When hexagonal close-packed Ru is calculated with LDA, the density of states N(E) averaged over approximately E$_{F}$ ± 0.2 eV is 0.742 states/eV per atom and the avg. Fermi velocity v$_{F}$ is 7.227 10⁵ m/s.
We ran GGA-PBEsol on ilmenite-type ZnTiO3 (R-3) and found that its incompressibility is 191 GPa.
When rhombohedral ScYN$_{2}$ (R3m, rhombohedral) is calculated with PET-OMAD-S (machine-learned potential), the modulus of rigidity (Hill average) is 36.77 GPa, the aggregate Young's modulus Y (VRH) is 100.6 GPa, the C$_{11}$ is 184.0 GPa, the C$_{12}$ is 99.39 GPa, the C$_{13}$ is 92.17 GPa and the C$_{33}$ is 201.7 GPa.
Experimentally, BN (hexagonal (layered), P63/mmc) has a smallest direct gap of 6.42 eV (film, 300 K, photocurrent excitation spectroscopy). We ran HSE06@PBE on orthorhombic BN (Fmm2, orthorhombic) (+1.5% biaxial strain in the (010) plane) and found that its theoretical direct gap E$_{g}$,dir is 5.799 eV.
We ran PBEsol on HSE06 bands + SOC on trigonal GaAlP$_{2}$ (P3m1, trigonal) (-2% biaxial strain in the (0001) plane) and found that its isotropically averaged electron mobility μ$_{e}$ at 300 K is 453.7 cm2/V·s, its directionally averaged electron mobility in the plane of the applied strain at T = 300 K is 410.1 cm2/V·s, its out-of-plane electron mobility at 300 K under in-plane strain is 540.7 cm2/V·s, its p-type carrier mobility at 300 K (orientational average) is 201.2 cm2/V·s, its average hole mobility in the strained plane at 300 K is 239.1 cm2/V·s and its hole mobility perpendicular to the strained plane at 300 K is 125.4 cm2/V·s.
When cubic MgO (Fm$\bar{3}$m, cubic) (+2% biaxial strain in the (110) plane, other dimensions held) is calculated with vdW-DF, the E$_{strain}$ is 8.771 meV per atom and the mean biaxial stress (tension positive) is 6.703 GPa.
Measurements on InP (F-43m) find a band gap of 1.35 eV (300 K). When cubic InP (F$\bar{4}$3m, cubic) is calculated with LDA, the theoretical energy gap is 0.6 eV.
We ran GGA-PBEsol on nickeline (NiAs) (P6$_{3}$/mmc, hexagonal) (-1.5% uniaxial strain along [0001]) and found that its basal-plane resistivity scaling figure of merit (ρ$_{0λ}$) is 7.926 10⁻¹⁶ Ω m², its ρλ product along [001] is 7.811 10⁻¹⁶ Ω m², its E$_{strain}$ is 1.750 meV per atom and its uniaxial stress (tension positive) is -2.679 GPa.
We ran GGA-PBEsol on tetragonal Sn$_{2}$GeSi (P$\bar{4}$m2, tetragonal) (+3.6% biaxial strain in the (001) plane) and found that its mean atomic volume is 29 Å³/atom.
We ran GGA-PBEsol on rhombohedral InAlO$_{3}$ (R3m, rhombohedral) (-0.5% biaxial strain in the (0001) plane) and found that its E$_{strain}$ is 0.719 meV per atom and its mean biaxial stress (tension positive) is -1.792 GPa.
We ran PET-OMAD-S (machine-learned potential) on tetragonal TiNbC$_{2}$ (P4/mmm, tetragonal) and found that its formation energy is -0.8 eV per atom.
When tetragonal TiRuAgGa (I$\bar{4}$m2, tetragonal) is calculated with PET-MAD-S 1.6 (machine-learned potential), the C$_{44}$ is 69.45 GPa and the ν$_{H}$ is 0.370.
Experimentally, unstrained K3AuO (Pm-3m) has a volume of 28.78 Å³/atom (diffraction). We ran GGA-PBEsol on antiperovskite K$_{3}$AuO (-1.5% biaxial strain in the (001) plane) and found that its mean atomic volume is 27 Å³/atom.
We ran r²SCAN on PtIn2 (Fm-3m) and found that its formation energy is -0.6 eV per atom.
We ran GGA-PBE on tetragonal TaZrC$_{2}$ (P$\bar{4}$m2, tetragonal) and found that its formation energy is -0.2 eV per atom.
When NaH (Fm-3m) is calculated with GGA-PBEsol, the largest normal-mode wavenumber at the simulation cell's Brillouin-zone center is 840.3 cm⁻¹, the ν$_{H}$ is 0.170, the longitudinal sound velocity v$_{l}$ (polycrystalline) is 5.946 km/s, the transverse sound velocity v$_{t}$ of the polycrystalline aggregate is 3.750 km/s and the Θ$_{D}$ (elastic) is 512.9 K.